Computed values

- Al5N4Sb (R3m): r2SCAN+D3(BJ) volume 13.3 Å³ per atom
- TiFeNiAl (F-43m): PBEsol formation energy -0.55 eV per atom
- Mg3Mn3Se4Te2 (P3m1), +3% biaxial strain parallel to (0001), zero out-of-plane strain: PBEsol (remark: not the ground state) magnetic moment 1.25 μB per atom
- CdHg2S2Se (C2): r2SCAN lowest optical phonon at the zone centre (negative if imaginary) 33.25 cm⁻¹, mean electronic relative permittivity 7.137, long-wavelength refractive index (mean over directions) 2.671
- SnGe2S6 (C2/c): MACE-MPA-0+D3(BJ) (machine-learned potential) bulk modulus 23 GPa
- CsVBr6 (C2/m): PET-OMat-S (machine-learned potential) (remark: without LO-TO splitting) highest zone-center phonon 231 cm⁻¹
- Na2ScPS4 (P2/m): PBEsol (remark: without LO-TO splitting) highest zone-center phonon 364 cm⁻¹
- RuNiCu (P4mm): r2SCAN lowest optical phonon at the zone centre (negative if imaginary) 86.96 cm⁻¹
- InGaAl2Sb4 (P-42m): MS0 volume 30.7 Å³ per atom
- Sn5S2Se2Te (R3m), cell parameters taken from Ge5S2Se2Te: revTPSS density of states within about 0.2 eV of the Fermi level 0.184 states/eV per atom
- LiCdIrH6 (F-43m): N12 static dielectric constant 21.6
- TiIn3 (I4/mmm): HSE12s bulk modulus 84 GPa
- BiScF6 (R-3): PBEsol formation energy -3.16 eV per atom
- silicon disulfide (SiS2) (P3_221): LDA (remark: without LO-TO splitting) highest zone-center phonon 540 cm⁻¹; vs lab value: SiS2 (bulk chain structure of edge-sharing tetrahedra, Ibam): highest zone-centre phonon 630 cm⁻¹ (Raman)
- CoCuIn3 (P3m1), (11-20) biaxial strain, ε = +2%: SCAN theoretical band gap 0.00 eV
- Zr2PbGeS6Se2 (Cm), 3 GPa: PET-OMat-S+D3(BJ) (machine-learned potential) (remark: without LO-TO splitting) highest zone-center phonon 506 cm⁻¹
- HfNi5 (Cmmm): r2SCAN formation energy -0.25 eV per atom
- TiTeSe2S2 (P-1): HSE06+D3(BJ) theoretical band gap 0.23 eV
- RbTlCuAuI4 (C2): HSE12s lowest optical phonon at the zone centre (negative if imaginary) 19.56 cm⁻¹
- Al3PAs2 (Imm2), 4 GPa: HSE06 theoretical band gap 2.04 eV
- POFCl2 (P2_1/c), 6 GPa: r2SCAN+D3(BJ) volume 16.3 Å³ per atom
- SnZn4SSe4 (R3m): r2SCAN density 4.969 g/cm³, mean distance to the nearest neighbour 2.462 Å, lattice constant a 3.981 Å, lattice constant c 53.19 Å, mean distance from the Sn site to its 4 nearest neighbours 2.903 Å
- YNi3Zn2 (Cmmm): r2SCAN volume 14.3 Å³ per atom
- LiGaGeSeS3 (P1): PET-OMat-S+D3(BJ) (machine-learned potential) formation energy -0.78 eV per atom
- Ti2Ru5Ir (Amm2): PBEsol lowest optical phonon at the zone centre (negative if imaginary) 108.0 cm⁻¹, electron-phonon coupling constant λ 1.013, electrons' mean free path at 300 K 1.877 nm
- Gd3ScO (Pm-3m), +2.4% biaxial strain parallel to (001), zero out-of-plane strain: r2SCAN (remark: not the ground state) magnetic moment 4.96 μB per atom
- CaMgYWO6 (Cm): MACE-MPA-0 (machine-learned potential) volume 13.0 Å³ per atom
- In4AsPSb2 (Cm), shear strain of +1.2% between the [010] and [100] directions: PET-OMat-S (machine-learned potential) (remark: without LO-TO splitting) highest zone-center phonon 281 cm⁻¹
- B2 cobalt monosilicide, +1% uniaxial deformation along [001], cell otherwise fixed: HSE12s lowest optical phonon at the zone centre (negative if imaginary) 266.3 cm⁻¹
- ScAsO3 (R3m), cell parameters taken from YAsO3: HSE06 theoretical band gap 5.06 eV
- Zn3SnS2Se2 (Cmmm): HSE06 formation energy -0.47 eV per atom
- AgMg4Zn (Cmmm): MACE-MPA-0 (machine-learned potential) shear modulus (Hill average) 16.39 GPa, Young's modulus (Hill average) 43.67 GPa, highest zone-centre vibration of the computed cell 220.0 cm⁻¹, Poisson's ratio (Hill average) 0.332, longitudinal speed of sound in a polycrystal 4.152 km/s, transverse speed of sound in a polycrystal 2.082 km/s